Computed values

As measured, unstrained NbTe2 (monoclinic distorted 1T, C2/m) has a highest zone-centre phonon of 254.1 cm⁻¹ (Raman spectroscopy).
Task: estimate the optB88-vdW result for 1T-NbTe₂ (No. 164) (sheared by +3.38% between the [11̄00] and [0001] axes) (remark: without LO-TO splitting).
Answer: highest zone-center phonon frequency 245 cm⁻¹

Q: What does PET-OMAD-S+D3(BJ) (machine-learned potential) give for HfSSe (No. 156) (remark: without LO-TO splitting)?
A: The highest zone-center phonon frequency is 308 cm⁻¹.

Q: What does PBE+D3 give for NaCl-type InTe (external pressure of 1.5 GPa) (remark: without LO-TO splitting)?
A: The highest zone-center phonon frequency is 91 cm⁻¹.

Task: estimate the SevenNet-0+D3(BJ) (machine-learned potential) result for ordered W₀.₅Mo₀.₅S₂ (No. 187) (external pressure of 0.5 GPa) (remark: without LO-TO splitting).
Answer: highest zone-center phonon frequency 424 cm⁻¹

Q: What does SevenNet-l3i5 (machine-learned potential) give for K₂CuBiCl₆ (No. 225) (remark: without LO-TO splitting)?
A: The highest zone-center phonon frequency is 260 cm⁻¹.

Task: estimate the PET-OMat-S (machine-learned potential) result for MnFe₃ (No. 25) (remark: without LO-TO splitting).
Answer: highest zone-center phonon frequency 285 cm⁻¹

Q: What does LDA give for ordered AlP₀.₅As₀.₅ (No. 160) (remark: without LO-TO splitting)?
A: The highest zone-center phonon frequency is 423 cm⁻¹.

Q: What does PET-MAD-S 1.6 (machine-learned potential) give for ordered In₀.₄Ga₀.₆P (No. 160) (remark: without LO-TO splitting)?
A: The highest zone-center phonon frequency is 380 cm⁻¹.

Task: estimate the GGA-PBEsol result for rhombohedral LaOF (R-3m) (remark: without LO-TO splitting).
Answer: highest zone-center phonon frequency 454 cm⁻¹

Task: estimate the PET-OMat-S (machine-learned potential) result for VWO5 (Pmm2) (remark: without LO-TO splitting).
Answer: highest zone-center phonon frequency 701 cm⁻¹

Task: estimate the PET-OMat-S (machine-learned potential) result for GeAlAsSe (P4/mmm) (remark: without LO-TO splitting).
Answer: highest zone-center phonon frequency 148 cm⁻¹

Task: estimate the r2SCAN+rVV10 result for Hf3Zr2Se10 (P-3m1) (+1% biaxial strain in the (0001) plane) (remark: without LO-TO splitting).
Answer: highest zone-center phonon frequency 262 cm⁻¹